r²SCAN run on orthorhombic Sr₂DyCu₂GaO₇ in Ima2 finished: mean atomic volume = 13 A^3/atom
r²SCAN+U run on triclinic SrCo(PO₄)₂ in P1̄ finished: mean atomic volume = 13 A^3/atom
r²SCAN run on orthorhombic Ca₂Rh₂As in Fdd2 finished: mean atomic volume = 21 A^3/atom
r²SCAN+U run on monoclinic MgCo₄O₈ in C2/m finished: mean atomic volume = 10 A^3/atom
r²SCAN+rVV10 run on triclinic AgP₁₀ in P1̄ finished: mean atomic volume = 22 A^3/atom
r²SCAN run on hexagonal HoNiSn in P6̄2m finished: mean atomic volume = 19 A^3/atom
r²SCAN run on monoclinic BaYb₆Si₇O₂₄ in P2₁/m finished: mean atomic volume = 13 A^3/atom [experiment: volume = 12.92 Å³/atom (diffraction)]
r²SCAN+U+rVV10 run on AgNiBr6 in P-1 finished: mean atomic volume = 28 A^3/atom
r²SCAN run on monoclinic RbCoTiS₃ in P2₁/m finished: mean atomic volume = 22 A^3/atom
r²SCAN run on tetragonal AcBiOS₂ in P4/nmm finished: mean atomic volume = 24 A^3/atom
r²SCAN run on rhombohedral Na₃U₃TaN₈ in R3̄m finished: mean atomic volume = 15 A^3/atom
r²SCAN+rVV10 run on tetragonal Ba₃Ta₂S₇ in I4/mmm finished: mean atomic volume = 24 A^3/atom
r²SCAN+U+rVV10 run on monoclinic TlFeCl₃ in C2/c finished: mean atomic volume = 24 A^3/atom
r²SCAN+rVV10 run on monoclinic RbCrP₂Se₅S₂ in C2 finished: mean atomic volume = 26 A^3/atom
r²SCAN run on orthorhombic SrTi₄N₆ in Cmcm finished: mean atomic volume = 11 A^3/atom
r²SCAN run on tetragonal Sc₂NiIr₅B₂ in P4/mbm finished: mean atomic volume = 13 A^3/atom
r²SCAN+rVV10 run on vacancy-ordered double perovskite Rb2HfCl6 in Fm-3m finished: mean atomic volume = 28 A^3/atom
r²SCAN+U run on Bi2ZnMnO6 in R3 finished: mean atomic volume = 12 A^3/atom
r²SCAN run on hexagonal Sr₅Al₅Ge in P6̄m2 finished: mean atomic volume = 28 A^3/atom
r²SCAN run on Ba2IrOs3O12 in C2 finished: mean atomic volume = 14 A^3/atom
r²SCAN run on trigonal Ba₃InHf₂O₉ in P3̄m1 finished: mean atomic volume = 15 A^3/atom
r²SCAN run on trigonal K₃Cu₂Cl₉ in P3̄m1 finished: mean atomic volume = 24 A^3/atom
r²SCAN+rVV10 run on tetragonal GeO in I4/m finished: mean atomic volume = 17 A^3/atom
r²SCAN+U run on MnPtSnO6 in P42nm finished: mean atomic volume = 11 A^3/atom
r²SCAN run on triclinic Pt₄Cu₅Al in P1̄ finished: mean atomic volume = 13 A^3/atom
r²SCAN+rVV10 run on monoclinic Cs₂KBiCl₆ in P2₁/c finished: mean atomic volume = 35 A^3/atom
r²SCAN run on tetragonal LiHfON in P4/mmm finished: mean atomic volume = 10 A^3/atom
r²SCAN+U run on Tl4Mn3InF12 in Im-3m finished: mean atomic volume = 16 A^3/atom
r²SCAN run on PaAgSbN in P4/nmm finished: mean atomic volume = 20 A^3/atom
r²SCAN+rVV10 run on orthorhombic RbPbBi in Imm2 finished: mean atomic volume = 37 A^3/atom
r²SCAN run on tetragonal NiPd₅S in P4/mmm finished: mean atomic volume = 15 A^3/atom
r²SCAN+U run on SrLaCoFeO6 in Cm finished: mean atomic volume = 11 A^3/atom